First-principles data

r2SCAN+rVV10 gives SeOCl2 (P21/c) an average volume per atom of 23 Å³ per atom. r2SCAN+rVV10 predicts that TlLaSe2 (P63/mmc) has an average volume per atom of 32 Å³ per atom. r²SCAN gives K2TlGaF6 (R-3) an average volume per atom of 17 Å³ per atom. r2SCAN+U predicts that CsAgFeF6 (Pnma) has an average volume per atom of 16 Å³ per atom. As measured, it has a volume of 16.27 Å³/atom (diffraction). r2SCAN+rVV10 gives C11H12O7S (P21/m) an average volume per atom of 10 Å³ per atom. r²SCAN predicts that La5Ag (P4/mmm) has an average volume per atom of 35 Å³ per atom. r²SCAN predicts that Pt3Ge (Imma) has an average volume per atom of 15 Å³ per atom. r2SCAN+rVV10 predicts that Ba2Sr4Sb3O2 (I4/mmm) has an average volume per atom of 31 Å³ per atom. r²SCAN gives LuHO (F-43m) an average volume per atom of 11 Å³ per atom. r²SCAN gives Zr3Ni2RuGa3 (P-62m) an average volume per atom of 16 Å³ per atom. r2SCAN+rVV10 predicts that CsMnPaSe3 (Cmcm) has an average volume per atom of 30 Å³ per atom. r²SCAN gives YTa2Co9 (R-3m) an average volume per atom of 13 Å³ per atom. r²SCAN gives TiFe2Pt (P4/mmm) an average volume per atom of 14 Å³ per atom. r²SCAN gives La2Ir4CuSn3 (P-4m2) an average volume per atom of 21 Å³ per atom. r²SCAN predicts that Mg2ZnGa (P4/mmm) has an average volume per atom of 18 Å³ per atom. r²SCAN gives Sc3MnZn2 (P4/mmm) an average volume per atom of 19 Å³ per atom. r2SCAN+rVV10 gives Ba2MnUTe6 (I4/m) an average volume per atom of 35 Å³ per atom. r2SCAN+rVV10 predicts that BaMgPd (Cmcm) has an average volume per atom of 31 Å³ per atom. r²SCAN gives Ca2Pd2Ge (Fdd2) an average volume per atom of 21 Å³ per atom. r²SCAN predicts that NaPbIF2 (Cmcm) has an average volume per atom of 22 Å³ per atom. r²SCAN gives Cs2RbF3 (Immm) an average volume per atom of 26 Å³ per atom. r²SCAN gives Ni5Pt4 (I4/mmm) an average volume per atom of 13 Å³ per atom. r2SCAN+U gives Mn(SO4)2 (R3) an average volume per atom of 12 Å³ per atom. r²SCAN gives HfNi2Zn (P63/mmc) an average volume per atom of 14 Å³ per atom. r²SCAN gives LaYRh4In2 (P-6m2) an average volume per atom of 20 Å³ per atom. r2SCAN+U gives Ba4Co6F19 (C2) an average volume per atom of 14 Å³ per atom. r2SCAN+U+rVV10 gives CuMn2Cl6 (C2/m) an average volume per atom of 22 Å³ per atom. r²SCAN gives Cm4SiS3 (I4/mmm) an average volume per atom of 23 Å³ per atom. r2SCAN+U+rVV10 predicts that MgCoCl4·8H2O (P-1) has an average volume per atom of 10 Å³ per atom. Experiment gives it a volume of 10.84 Å³/atom (diffraction). r²SCAN gives Sc3Hg4Cd (R-3m) an average volume per atom of 21 Å³ per atom. r2SCAN+rVV10 predicts that Rb3TlPu3Se8 (R-3m) has an average volume per atom of 33 Å³ per atom. r²SCAN gives LaMgPt2Si2 (P-3m1) an average volume per atom of 19 Å³ per atom.